Calculated properties

## orthorhombic magnesium selenate (MgSeO4) (space group No. 63), substitutional Nb impurity at the Se site, 1 of 6 replaced
r2SCAN results
theoretical widest DOS gap near the Fermi level EF: 3.361 eV
theoretical E_LUMO − E_HOMO: 0.077 eV

## tetragonal ordered In0.5Ga0.5N (space group No. 115)
LAK results
theoretical widest DOS gap near the Fermi level EF: 0.857 eV
theoretical E_LUMO − E_HOMO: 0.857 eV
expt.: In0.5Ga0.5N (alloy, wurtzite, P63mc): band gap = 1.75 eV (film, 295 K, optical absorption)

## schafarzikite-type zinc antimonite, neutral O vacancy (next to 1 Sb and 2 Zn), calculated in a cell of 28 atoms
PBE0@PBE results
theoretical widest DOS gap near the Fermi level EF: 2.469 eV
theoretical E_LUMO − E_HOMO: 2.469 eV

## BeCd4Zn3Te8 (space group Pm), neutral Cd vacancy (site 4 of 4), 32-atom cell
PBE results
theoretical widest DOS gap near the Fermi level EF: 1.424 eV
theoretical E_LUMO − E_HOMO: 0.000 eV